MACE-MPA-0+D3(BJ) (machine-learned potential) run on SiH3Cl (Cmc21), at 4 GPa (remark: without LO-TO splitting) finished: top zone-centre optical mode = 2247 1/cm
PET-OMAD-S (machine-learned potential) run on monoclinic Ca3SrGe4 (Cm), -2% uniaxial deformation along [100] (remark: without LO-TO splitting) finished: top zone-centre optical mode = 213 1/cm
r²SCAN run on TaRh (Pmma) (remark: without LO-TO splitting) finished: top zone-centre optical mode = 198 1/cm
EAM (force field) run on C15b Ni5Zr (remark: without LO-TO splitting) finished: top zone-centre optical mode = 445 1/cm
PET-OMat-S (machine-learned potential) run on hexagonal GaZnCu (P-62m) (remark: without LO-TO splitting) finished: top zone-centre optical mode = 199 1/cm
PET-OMAD-S (machine-learned potential) run on orthorhombic Ru2WNbTa2 (Cmmm), -1.5% uniaxial deformation along [001] (remark: without LO-TO splitting) finished: top zone-centre optical mode = 231 1/cm
HSE06 run on orthorhombic ZnHgS2 (Pna2_1) (remark: without LO-TO splitting) finished: top zone-centre optical mode = 320 1/cm
r²SCAN run on β-lead dioxide, uniaxial [100] strain of +1.5%, laterally clamped (remark: without LO-TO splitting) finished: top zone-centre optical mode = 623 1/cm; vs observed: unstrained PbO2 (P42/mnm): highest zone-centre phonon = 653 cm⁻¹ (Raman)
rVV10 run on monoclinic In2GaSbTe6 (Pm) (remark: without LO-TO splitting) finished: top zone-centre optical mode = 154 1/cm
PBEsol run on tetragonal BiVZr (I4/mmm), at the lattice parameters of ZrVSb (remark: without LO-TO splitting) finished: top zone-centre optical mode = 298 1/cm
r²SCAN+D3(BJ)-ATM run on delafossite copper gallium oxide (R-3m), under 10 GPa pressure (remark: without LO-TO splitting) finished: top zone-centre optical mode = 779 1/cm; vs observed: CuGaO2 (rhombohedral delafossite, R-3m) at ambient pressure: highest zone-centre phonon = 729 cm⁻¹ (Raman spectroscopy)
r²SCAN run on orthorhombic AlGaAsSb (Pmc2_1) (remark: without LO-TO splitting) finished: top zone-centre optical mode = 352 1/cm
Stillinger-Weber (force field) run on orthorhombic ZnCd4Te5 (Imm2) (remark: without LO-TO splitting) finished: top zone-centre optical mode = 257 1/cm
r²SCAN run on triclinic OsSi4P4 (P1), +3% uniaxial deformation along [010] (remark: without LO-TO splitting) finished: top zone-centre optical mode = 515 1/cm
r²SCAN run on cubic BiSr3Br3 (Pm-3m) (remark: without LO-TO splitting) finished: top zone-centre optical mode = 152 1/cm
r²SCAN run on stannite SnHgCu2S4, -1.6% uniaxial deformation along [100] (remark: without LO-TO splitting) finished: top zone-centre optical mode = 345 1/cm
PET-OMAD-S (machine-learned potential) run on orthorhombic MoVSiGe (Pmm2) (remark: without LO-TO splitting) finished: top zone-centre optical mode = 425 1/cm
HSE06 run on Sc6As2PS3 (C2/m) (remark: without LO-TO splitting) finished: top zone-centre optical mode = 346 1/cm
PET-MAD-S 1.6 (machine-learned potential) run on tetragonal CsIF (I4/mmm) (remark: without LO-TO splitting) finished: top zone-centre optical mode = 258 1/cm
r²SCAN run on RbAg2RhF6 (R-3), +0.8% biaxial strain in the (11-20) plane (remark: without LO-TO splitting) finished: top zone-centre optical mode = 515 1/cm
PBEsol run on wurtzite GaAs (P63mc), -1% biaxial strain in the (11-20) plane (remark: without LO-TO splitting) finished: top zone-centre optical mode = 269 1/cm; vs observed: GaAs (P63mc): highest zone-centre phonon = 267 cm⁻¹ (nanostructure, Raman scattering at room temperature)
r²SCAN run on hexagonal-diamond germanium, uniaxial [1-100] strain of +2%, laterally clamped (remark: without LO-TO splitting) finished: top zone-centre optical mode = 292 1/cm; vs observed: unstrained Ge (4-layer polytype, P63/mmc): highest zone-centre phonon = 299 cm⁻¹ (powder, Raman)
PET-OMat-S+D3(BJ) (machine-learned potential) run on NaAlP2Se3S3 (P1) (remark: without LO-TO splitting) finished: top zone-centre optical mode = 530 1/cm
PBEsol run on FeGa2S4 (P-42m) (remark: not the ground state; without LO-TO splitting) finished: top zone-centre optical mode = 346 1/cm
PET-OMat-S (machine-learned potential) run on MnCrAl (P4/nmm) (remark: without LO-TO splitting) finished: top zone-centre optical mode = 374 1/cm
PBEsol run on cubic ZnPtHfMg (F-43m), ε_biax = +1.5% in the (001) plane (remark: without LO-TO splitting) finished: top zone-centre optical mode = 278 1/cm
HSEsol run on cubic InRh7 (Fm-3m) (remark: without LO-TO splitting) finished: top zone-centre optical mode = 270 1/cm
PBEsol run on monoclinic Ni2CoPt6Zn3 (C2/m) (remark: without LO-TO splitting) finished: top zone-centre optical mode = 243 1/cm
MACE-MPA-0 (machine-learned potential) run on orthorhombic OsMn2Si (Pmmm) (remark: without LO-TO splitting) finished: top zone-centre optical mode = 321 1/cm
r²SCAN run on C49 hafnium disilicide (Cmcm) (remark: without LO-TO splitting) finished: top zone-centre optical mode = 456 1/cm
LDA run on rhombohedral Sn4HgS5 (R-3m) (remark: without LO-TO splitting) finished: top zone-centre optical mode = 227 1/cm
r²SCAN run on A15 V3Ir (Pm-3n), +1.5% uniaxial strain along [001] (remark: without LO-TO splitting) finished: top zone-centre optical mode = 343 1/cm